First-principles data

| formula | space group | case | experiment | theory | remark | result |
|---|---|---|---|---|---|---|
| In4SSe5 | #119 | - | - | hybrid DFT (HSE06) | - | computed lowest direct bandgap 1.19 eV |
| Ba2Ge | #62 | - | - | DFT (r2SCAN) | - | bulk modulus 24 GPa |
| Cs2Cu2GeO6Ti | #13 | - | - | r2SCAN+rVV10 | - | net spin moment 0.0 μB/atom |
| Pt3Ag2 | Cmcm | - | - | DFT (r2SCAN) | - | mean atomic volume 16 Å³ per atom |
| AgAuIn2S4 | #121 | - | - | r2SCAN+rVV10 | - | computed lowest direct bandgap 0.14 eV |
| CdLi2SiTe4 | #82 | (101) slab | - | r2SCAN+rVV10 | - | E_surf 0.4 J m-2 |
| FeGe2Sr | #11 | neutral missing iron atom (VFe), Fe-rich | - | DFT (r2SCAN) | - | E_f 0.2 eV |
| Cu5La6Sb8 | #82 | (103) slab | - | DFT (r2SCAN) | - | E_surf 0.9 J m-2 |
| hexagonal La2O3 | P-3m1 | (01-11) surface | La2O3 (P-3m1): electron affinity = 1.9 eV | DD-RSH-CAM, as a correction to r2SCAN | about 0.5 eV more on a face of like energy | ionisation energy (DD-RSH-CAM) 6.54 eV; EA (DD-RSH-CAM) 0.22 eV |
| AlNi2Ta | #225 | - | - | DFT (r2SCAN) | - | ΔEf -0.5 eV atom⁻¹ |
| La3Mo2N6 | #139 | (110) slab | - | DFT (r2SCAN) | - | E_surf 1.2 J m-2 |
| SrMgHg10Se4S8 | P1 | no spin | - | r2SCAN+rVV10 | - | mass per unit volume 7.16 g/cm³; cohesion energy 2.42 eV atom⁻¹ |
| KSi3As2P | Pbam | (010) surface | - | DFT (r2SCAN) | - | E_surf 0.3 J m-2 |
| Ge2SeTe | #160 | - | - | hybrid DFT (HSE06) | - | computed energy gap 0.5 eV |
| AgMn2Ru | #129 | - | - | DFT (r2SCAN) | - | mean atomic volume 15 Å³ per atom |
| F8Ga2InRb | #59 | - | - | r2SCAN+rVV10 | - | hole self-trapping energy 1.23 eV; self-trapped hole level depth 2.49 eV |
| CuGaSiTe4 | #82 | - | - | r2SCAN+rVV10 | - | ΔEf -0.2 eV atom⁻¹ |
| GaPt | #194 | - | - | DFT (r2SCAN) | - | mean atomic volume 17 Å³ per atom |
| Ba2BiI2K | #164 | - | - | r2SCANh | - | ΔEf -1.7 eV atom⁻¹ |
| FLaMgO4Si | #15 | - | - | a hybrid's calculation of manganese's light (HSE06 ΔSCF on r2SCAN+U's structure, scaled to measurement) | - | Eem(Mn²⁺) 1.71 eV |
| As2Au2CsLa | #194 | - | - | DFT (r2SCAN) | - | shear modulus μ 27 GPa; Young modulus 68 GPa |
| HP-Bi2O3 | - | - | - | DFT (r2SCAN) | - | net spin moment 0.0 μB/atom |
| C4Ta4W | #62 | - | - | DFT (r2SCAN) | - | computed energy gap 0.0 eV |
| MgHfAs2 | P-3m1 | - | - | DFT (r2SCAN) | - | bulk modulus 85 GPa |
| CMoTi | #129 | - | - | DFT (r2SCAN) | - | bulk modulus 243 GPa |
| NaLaTe2 | R-3m | - | - | r2SCAN+rVV10 | - | energy relative to competing phases -37 meV atom⁻¹ |
| B2N2PbZr4 | #187 | (0001) slab | - | DFT (PBEsol) | - | vacuum work function 4.5 eV |
| La5RuS4 | #87 | - | - | DFT (r2SCAN) | - | net spin moment 0.0 μB/atom |
| MnNi3O6 | #146 | (0001) slab | - | r2SCAN+U | - | E_surf 1.1 J m-2 |
| GaNb3Si5 | #5 | - | - | DFT (r2SCAN) | - | ΔEf -0.5 eV atom⁻¹ |
| Co3V8O24 | P-1 | (010) surface, on: anion | - | r2SCAN+U | - | H adsorption energy at an anion site -2.21 eV |
| PtZn2 | #65 | - | - | r2SCAN+rVV10 | - | shear modulus μ 52 GPa; Young modulus 141 GPa |